DFT results

InNbO4 (P-4m2, tetragonal) | AM05 | cell volume per atom: 11.2 Å³ per atom; vs expt.: InNbO4 (P2/c): volume = 11.96 Å³/atom (diffraction)
MgZnO2 (P4/mmm), -2.25% biaxial strain in the (100) plane | revPBE+D3(BJ) | E(ε) − E(0): 10.81 meV atom⁻¹ | average in-plane stress (σ_xx + σ_yy)/2 (tensile > 0): -8.319 GPa
CuZnPb2O6 (R3) | PBEsol | ΔE_f: -0.89 eV/atom
In (I4/mmm, tetragonal) | r²SCAN+D3(BJ) | cell volume per atom: 25.7 Å³ per atom; vs expt.: volume = 25.49 Å³/atom (diffraction)
L1₁-ordered PtCu | r2SCAN | mean Fermi speed: 7.963 10⁵ m/s
RuIr (P4/mmm, tetragonal), +2.25% equibiaxial strain in (001) | MACE-MPA-0 (machine-learned potential) | E(ε) − E(0): 28.59 meV atom⁻¹ | average in-plane stress (σ_xx + σ_yy)/2 (tensile > 0): 13.60 GPa
Ag3CuIn2Sn2 (Pm), +2.4% biaxial strain in the (100) plane, other dimensions held | PET-OMat-S (machine-learned potential) | E(ε) − E(0): 8.036 meV atom⁻¹ | average in-plane stress (σ_xx + σ_yy)/2 (tensile > 0): 2.337 GPa
ordered W0.5Mo0.5Co3 (P-6m2, hexagonal), -1% uniaxial strain parallel to [11-20] | PBE | net magnetic moment μ: 0.23 Bohr magnetons per atom
Mn6IrNiN2 (P4/mmm, tetragonal) | r2SCAN | ΔE_f: 0.13 eV/atom
Sn2SeH2 (C2/m, monoclinic) | HSE06@PBE | theoretical band gap: 0.90 eV
CrH2 (Fm-3m, cubic) | LDA (remark: not the ground state; doubtful) | aggregate compressional wave velocity V_P: 8.179 km s⁻¹ | polycrystalline shear wave velocity: 4.434 km s⁻¹ | θ_D from elastic constants: 840.9 K
K2CuFeBr6 (P4/mmm, tetragonal) | MS2 (remark: doubtful: it includes the strain energy of another functional's geometry) | ΔE_f: -1.02 eV/atom
RuNi2Ge (Fm-3m, cubic) | PBEsol | cell volume per atom: 12.0 Å³ per atom
Li3La (P4/mmm) | PBEsol | cell volume per atom: 26.0 Å³ per atom
TiBr2, two-dimensional crystal, uniaxial strain of +1.2% parallel to the shortest primitive vector | PBEsol+SOC | IP: 4.38 eV
ordered W0.5Mo1.5N (Imm2, orthorhombic), +1.5% equibiaxial strain in (001) | PBE | cell volume per atom: 12.4 Å³ per atom
KSrH3 (Pm-3m, cubic) | SCAN | theoretical lowest direct band-gap energy E_dir: 2.230 eV
oldhamite (CaS) | LAK | cell volume per atom: 23.6 Å³ per atom; vs expt.: volume = 23.03 Å³/atom (diffraction)
PtSeTe (P3m1, trigonal), +1% uniaxial strain parallel to [1-100] | r²SCAN+D3(BJ) | cell volume per atom: 22.5 Å³ per atom
BaMnF4 (Cmc21) | r2SCAN | net magnetic moment μ: 0.00 Bohr magnetons per atom
Cd6Se5Te (R3) | PBEsol | cell volume per atom: 29.2 Å³ per atom
KTlI2 (P-3m1, trigonal) | LDA | lowest optical-branch frequency at the BZ center (negative for an imaginary mode): 47.31 cm⁻¹
CdSn2GeO4 (Cm, monoclinic) | rev-vdW-DF2 | theoretical density: 6.339 g/cm³ | nearest-neighbor distance averaged over all atoms: 2.105 Å | cell parameter a: 4.907 Å | b: 4.651 Å | c: 11.31 Å | ∠(a, c) of the conventional cell: 99.23 deg
cubic LaAlO3 (Pm-3m), +2% biaxial strain in the (001) plane | HSE06@PBE | theoretical lowest direct band-gap energy E_dir: 5.027 eV; vs expt.: unstrained LaAlO3 (R-3c): band gap = 5.6 eV (single crystal, optical measurement)